First-principles data

When tetragonal ordered Hf0.75Zr0.25O2 (No. 115) (under biaxial strain of +2% in the (100) plane, other dimensions fixed) is calculated with r2SCAN, the mean distance to the nearest neighbour is 2.057 Å, the shortest distance from O to its first shell of neighbours is 2.048 Å and the longest distance from O to its first shell of neighbours is 2.080 Å.
We ran vdW-DF2 on BaSrZr2O6 (Amm2) (remark: doubtful) and found that its hole mass (harmonic mean over directions) is 1.317 m_e.
When trigonal Mo2WS4Se2 (No. 156) (uniaxial strain ε = +0.75% along [1-100]) is calculated with GFN1-xTB (tight binding) (remark: doubtful: it relaxed to a cell whose proportions differ from the given one's by over 8%), the volume is 18.0 Å³/atom.
When tetragonal SnCdO2 (No. 99) is calculated with PBE+D3(BJ) (remark: doubtful), the lattice constant a is 3.975 Å, the shortest distance from Sn to its first shell of neighbours is 2.220 Å and the longest distance from Sn to its first shell of neighbours is 2.220 Å.
When monoclinic Co4MnW3P4 (No. 6) (biaxially strained by -1.6% in the (010) plane) is calculated with MACE-MPA-0 (machine-learned potential), the energy relative to the unstrained cell is 6.936 meV/atom and the mean in-plane stress, positive in tension is -6.246 GPa.
We ran PET-OMat-S (machine-learned potential) on orthorhombic CdIn2S4 (cadmium indium sulfide) (No. 42) and found that its energy relative to the I-4 order is 3.552 meV/atom.
When 1T-niobium ditelluride (No. 164) (biaxially strained by -3% in the (0001) plane) is calculated with PBE+D3(BJ) (remark: without LO-TO splitting), the highest zone-center phonon frequency is 270 cm-1. Measurements on unstrained NbTe2 (monoclinic distorted 1T, C2/m) find a highest zone-centre phonon of 254.1 cm⁻¹ (Raman spectroscopy).
When orthorhombic ordered Ta0.5Nb0.5N (No. 44) (biaxially strained by +0.8% in the (001) plane) is calculated with PBE, the density of states within about 0.2 eV of the Fermi level is 0.056 states/eV per atom, the energy relative to the unstrained cell is 3.149 meV/atom and the mean in-plane stress, positive in tension is 5.776 GPa.